Calculated properties

At the DFT (r2SCAN) level, CsPo in Fm-3m shows a volume of 61.0 Å³ per atom. When unstrained Nb1 O4 Sc1 (monoclinic wolframite-type, P2/c) is measured, the band gap is 4.8 eV (powder, UV-vis diffuse reflectance). At the GW (G0W0 from r²SCAN) level, Nb1 O4 Sc1 in Cmmm (ε = +1.6% along [100], all other strain components zero) shows a calculated band gap of 3.55 eV. According to PET-OMat-S (machine-learned potential), Co3 Ni3 Pt2 in Pmmm has an energy of formation of -0.07 eV per atom. As measured, PuAs (Fm-3m) has an ordered moment of 0.58 μB (for Pu). At the hybrid DFT (HSE06) level, rocksalt PuAs shows a density of states within about 0.2 eV of the Fermi level of 1.299 states/eV per atom, a spin polarisation near the Fermi level of 99.73 % and a largest spin moment on one atom of 4.882 μB. At the DFT (PBEsol) level, Co1 Hf1 Ir1 Zr1 in F-43m (remark: not the ground state) shows a bulk modulus of 185 GPa. At the HSEsol level, Al4 Co1 Nb2 in Cm (opposite spins on successive (010) layers) shows a net moment of 0.00 μB per atom. At the DD-RSH-CAM level, Ni2CrTaO6 in R3 shows a net moment of 0.30 μB per atom. According to DFT (PBEsol), Al2 Co1 Pd6 in Fmmm (biaxially strained by +2% in the (001) plane) has a longest distance from Al to its first shell of neighbours of 2.968 Å and a strain normal to the (001) plane of -2.612 %. At the DFT (PBEsol) level, As1 Ir1 Zr1 in P4_2/mmc shows a density of states within about 0.4 eV of the Fermi level of 0.635 states/eV per atom and an energy relative to the F-43m order of 357.0 meV/atom. According to hybrid DFT (HSE06), Ag1 Ca1 Sb1 in Pnma (biaxially strained by +1.5% in the (001) plane) has a calculated band gap of 0.49 eV. According to DFT (r2SCAN), rocksalt ScSe in Fm-3m (biaxially strained by -1.5% in the (111) plane) has a density of states within about 0.2 eV of the Fermi level of 0.595 states/eV per atom, a mean Fermi velocity of 6.587 10⁵ m/s, an energy relative to the unstrained cell of 3.498 meV/atom and a mean in-plane stress, positive in tension of -1.713 GPa. At the HSEsol level, Hg2BeTe3 in I4/mmm shows a volume of 24.6 Å³ per atom. According to DFT (r2SCAN), Mo3 Ta2 V2 in C2/m has a volume of 15.7 Å³ per atom. According to rSCAN, Au1 Ba1 Ga1 Zn2 in I4mm has a density of states within about 0.2 eV of the Fermi level of 0.493 states/eV per atom. At the DFT (r2SCAN) level, KCu4S3 in P4/mmm (+1% biaxial strain in the (001) plane) shows a density of states within about 0.2 eV of the Fermi level of 0.500 states/eV per atom. At the DFT (PBEsol) level, C4 Ni1 S8 Ta8 in R-3m (biaxially strained by +1% in the (0001) plane) shows a net moment of 0.04 μB per atom. According to DFT (PBEsol), a sheet of Sn2SeTe (-1% biaxial strain in its plane) has a hole mass (harmonic mean over directions) of 0.066 m_e, an energy relative to the unstrained cell of 1.889 meV/atom and a mean in-plane stress, positive in tension of -0.641 N/m. According to PBEsol+D3(BJ), C3H5AuIN in P2_1/m has a calculated smallest direct gap of 3.307 eV. At the MACE-MPA-0 (machine-learned potential) level, N2 Se1 U2 in P-3m1 shows an energy of formation of -1.52 eV per atom. At the DFT (r2SCAN) level, C1 Cr2 In1 in P6_3/mmc (cell parameters taken from V2InC) shows a net moment of 1.12 μB per atom. At the DFT (r2SCAN) level, B2 Cr2 Pd1 in Immm (remark: not the ground state; doubtful) shows an energy of formation of -0.01 eV per atom. According to DFT (PBEsol), TbPtAs in P42/mmc has a density of 10.79 g/cm³ and a mean distance to the nearest neighbour of 2.796 Å. At the r²SCAN+rVV10 level, ordered MoS0.5Se1.5 in P1 shows a volume of 20.9 Å³ per atom. According to DFT (r2SCAN), Cl6 K1 V1 in F-43m (+1% axial strain in the [111] direction) has a volume of 28.3 Å³ per atom. According to r²SCAN+rVV10, Nb2MoSe4Te2 in P3m1 (-1.5% uniaxial strain along [1-100]) has a lattice constant a of 3.453 Å, a lattice constant c of 20.67 Å, a density of 6.570 g/cm³, a mean distance to the nearest neighbour of 2.632 Å, a shortest distance from Mo to its first shell of neighbours of 2.704 Å and a longest distance from Mo to its first shell of neighbours of 2.717 Å. In experiments on unstrained Cu1 La1 S3 Sr1 (alloy, Pnma), the band gap is 1.86 eV (diffuse reflectance). According to hybrid DFT (HSE06), Cu1 La1 S3 Sr1 in Cmcm (-0.8% axial strain in the [010] direction) has a calculated band gap of 2.34 eV. According to DFT (PBEsol), Fe1 Pd6 Pt1 in P4/mmm has a density of states within about 0.2 eV of the Fermi level of 1.227 states/eV per atom, a spin polarisation near the Fermi level of -18.28 %, a largest spin moment on one atom of 3.255 μB, a magnetocrystalline anisotropy (positive for an easy axis) of 0.059 meV/atom, a magnetocrystalline anisotropy per volume (positive for an easy axis) of 0.663 MJ/m³ and an orbital moment of the most magnetic element of 0.040 μB. At the DFT (r2SCAN) level, MnSeO4 in Cmcm shows a net moment of 0.83 μB per atom. According to vdW-DF2, TaNbW2 in Fm-3m has a lowest optical phonon at the zone centre (negative if imaginary) of 142.5 cm⁻¹. At the hybrid DFT (HSE06) level, Cl1 F3 K2 Pd1 in Amm2 shows an energy of formation of -2.13 eV per atom. According to DFT (PBEsol), Nb1 O6 Sc1 Sr2 in C2/m has a volume of 13.0 Å³ per atom. At the DFT (PBEsol) level, Mn2 Ni6 Pd1 Pt5 Ru2 in Fmm2 shows an energy of formation of -0.06 eV per atom.